Debye temperature: calculated and measured

filled skutterudite PrFe4As12: expt.: 356 K (filled skutterudite, single crystal, calorimetric) | calculated: r²SCAN 462 K
Mn3IrSi (P213): expt.: 450 K (polycrystal, calorimetric, low-temperature heat capacity) | calculated: r²SCAN 406 K
LaBi (Fm-3m): expt.: 179 K (NaCl type, calorimetric, extrapolated to 0 K) | calculated: PBE 182.4 K; MACE-MPA-0 (machine-learned potential) 198.6 K; r2SCAN+D4 194.6 K; r2SCAN+rVV10 197 K; PBEsol 187.6 K
CuS2 (Pa-3): expt.: 388 K (calorimetric, low-temperature specific heat) | calculated: PET-OMAD-S (machine-learned potential) 343.8 K; PBEsol 398.6 K; r²SCAN 383 K